DFT results

PdCoO2 delafossite, under +1.2% shear between [11-20] and [1-100] by PBEsol+DMFT -> largest persistent d-electron local moment in the paramagnet 0.049 μ_B, largest instantaneous d-shell magnetic moment 1.030 μ_B, mass enhancement m*/m 1.220
K2Li4BiSb (Pmm2), ε_[001] = -1.5%, uniaxial by HSE06 -> lowest optical phonon frequency at Γ (imaginary shown as negative) 63.49 1/cm
Ag2InAuSn2 (P-4m2) by HSE06 (remark: without LO-TO splitting) -> maximum zone-center phonon frequency (no LO-TO splitting) 153 1/cm
W2Ta (Cmmm) by BLYP (remark: doubtful: it includes the strain energy of another functional's geometry) -> ΔHf -0.1 eV/atom
rutile vanadium dioxide by SevenNet-l3i5 (machine-learned potential) (remark: doubtful: it relaxed to a cell whose proportions differ from the given one's by over 8%) -> volume 10 Å^3/atom; vs measured: volume 9.77 Å³/atom (diffraction)
Ti2V2W3 (R-3m) by r2SCAN -> density of states within about 0.2 eV of the Fermi energy 1.340 states/eV per atom
Ba2NF (R-3m), under an applied pressure of 8 GPa by rev-vdW-DF2 -> calculated Eg 0.6 eV
In4AlN4As (Imm2) by PBEsol -> volume 17 Å^3/atom
perovskite potassium zinc fluoride, (001) in-plane biaxial strain of +3% by PBEsol (remark: without LO-TO splitting) -> maximum zone-center phonon frequency (no LO-TO splitting) 467 1/cm; vs measured: unstrained KZnF3 (cubic perovskite, Pm-3m): highest zone-centre phonon 440 cm⁻¹ (highest of three infrared-active f1u modes, infrared absorption)
Al5P2As3 (R3m) by PBEsol -> speed of sound (shear waves, polycrystal) 3.617 km/s, Debye characteristic temperature from elastic data 428.7 K
Zn3Al (I4/mmm) by PBEsol -> bulk modulus K 86 GPa
YSc2InN4 (P4/mmm) by PET-MAD-S 1.6 (machine-learned potential) -> shear modulus (VRH average) 132.1 GPa, isotropic Young's modulus in the Voigt–Reuss–Hill (VRH) scheme 318.6 GPa, C11 345.4 GPa, C12 97.66 GPa, C13 98.54 GPa, C33 344.6 GPa
Ca4SeTe3 (Cmmm) by PET-OMAD-S (machine-learned potential) -> bulk modulus K 40 GPa
SrAlF6 (Fm-3m), +2.4% biaxial strain in the (001) plane by OFR2 -> volume 19 Å^3/atom
Sc3In4Si2 (P-62m) by LDA -> ΔHf -0.4 eV/atom
In3Ga2As5 (R3m), (0001) in-plane biaxial strain of +3% by B1WC (remark: doubtful) -> calculated Eg 0.5 eV
Ti3Pt2Al (P4/mmm) by PBEsol -> density of states within about 0.2 eV of the Fermi energy 1.000 states/eV per atom, shear modulus (VRH average) 88.66 GPa, isotropic Young's modulus in the Voigt–Reuss–Hill (VRH) scheme 227.1 GPa, C11 292.7 GPa, C12 101.7 GPa, C13 124.8 GPa
KPbIrH6 (P3m1) by PBEsol -> ΔHf -0.2 eV/atom
Sn3InN (Pm-3m) by r2SCAN -> volume 22 Å^3/atom
HfZrSe3Te (P3m1), (0001) in-plane biaxial strain of -1% by rVV10 (remark: without LO-TO splitting) -> maximum zone-center phonon frequency (no LO-TO splitting) 244 1/cm
Pb4Se2STe (Pm) by LDA (remark: doubtful: it relaxed to a cell whose proportions differ from the given one's by over 8%; without LO-TO splitting) -> maximum zone-center phonon frequency (no LO-TO splitting) 195 1/cm
h-BN (P63/mmc), -1.5% uniaxial strain along [1-100] by GW (G0W0 from r2SCAN) -> calculated lowest direct band-gap energy E_dir 6.604 eV; vs measured: BN (hexagonal (layered), P63/mmc): smallest direct gap 6.42 eV (film, 300 K, photocurrent excitation spectroscopy)
CaSnN2 (I-42d) by DD-RSH-CAM -> calculated Eg 2.7 eV; vs measured: CaSnN2 (R-3m): band gap 2.3 eV (UV-vis diffuse reflectance)
La2Mn2O3Te2 (I4/mmm), ε_biax = -2.4% in the (100) plane, all other strains zero by MACE-MPA-0 (machine-learned potential) -> lowest optical phonon frequency at Γ (imaginary shown as negative) 82.58 1/cm
SiN2 (Pa-3), -2% uniaxial strain along [111] by r2SCAN -> energy relative to the unstrained structure 8.232 meV atom⁻¹, uniaxial stress (+ tensile, − compressive) -18.22 GPa
L12 Fe3Ga, (001) in-plane biaxial strain of -2% by vdW-DF2 (remark: without LO-TO splitting) -> maximum zone-center phonon frequency (no LO-TO splitting) 269 1/cm
Pt2Pd2Te6SeS (Cm) by rev-vdW-DF2 -> density of states within about 0.4 eV of the Fermi energy 0.463 states/eV per atom
RbKLi2Se2 (P4mm), (110) in-plane biaxial strain of -3% by r2SCAN+D3(BJ) -> lowest optical phonon frequency at Γ (imaginary shown as negative) 78.90 1/cm, mean electronic dielectric constant ε∞ 3.807, directionally averaged long-wavelength refractive index 1.951
TaNiCo (P63/mmc) by r2SCAN -> density of states within about 0.2 eV of the Fermi energy 0.724 states/eV per atom, shear modulus (VRH average) 56.71 GPa, isotropic Young's modulus in the Voigt–Reuss–Hill (VRH) scheme 157.9 GPa, C11 348.8 GPa, C12 250.6 GPa, C13 139.8 GPa
PdNiAgSn (I-4m2) by SevenNet-0 (machine-learned potential) (remark: doubtful: it relaxed to a cell whose proportions differ from the given one's by over 8%) -> ΔHf -0.2 eV/atom
Pb2AlNbO6 (Fm-3m) by LDA -> volume 12 Å^3/atom
hexagonal Laves phase Be2Mo by optPBE-vdW -> volume 11 Å^3/atom